hcp Mg (P63/mmc)
functional: GGA-PBEsol
remark: without LO-TO splitting
top optical phonon: 262 cm⁻¹
observed: highest zone-centre phonon 7.23 THz (hcp, 290 K, Γ3+ mode, from force-constant fit to measured phonon data)

C2NbSi (#160)
functional: PET-OMAD-S (machine-learned potential)
remark: without LO-TO splitting
top optical phonon: 720 cm⁻¹

CsO12Os4Rb (#119)
functional: GGA-PBEsol
remark: without LO-TO splitting
top optical phonon: 758 cm⁻¹

GeSi3 (#31)
functional: GFN1-xTB (tight binding)
remark: without LO-TO splitting
top optical phonon: 436 cm⁻¹
observed: Si0.75Ge0.25 (diamond-type random alloy, Fd-3m): highest zone-centre phonon 502 cm⁻¹ (film, 300 K, Raman scattering)

zirconium germanate (#115)
functional: rigid-ion Morse (force field)
remark: without LO-TO splitting
top optical phonon: 1000 cm⁻¹
observed: ZrGeO4 (I41/a): highest zone-centre phonon 802 cm⁻¹ (powder, Raman spectroscopy)

ε-cobalt monosilicide, biaxially strained by +1% in the (111) plane
functional: GFN1-xTB (tight binding)
remark: without LO-TO splitting
top optical phonon: 408 cm⁻¹
observed: unstrained CoSi (P213): highest zone-centre phonon 420 cm⁻¹ (single crystal, infrared reflectivity)

N2OTi2 (#36)
functional: GGA-PBEsol
remark: without LO-TO splitting
top optical phonon: 870 cm⁻¹

sodium lutetium sulfide (#166), under +2.4% shear between [1-100] and [11-20]
functional: PBEsol+D3
remark: without LO-TO splitting
top optical phonon: 293 cm⁻¹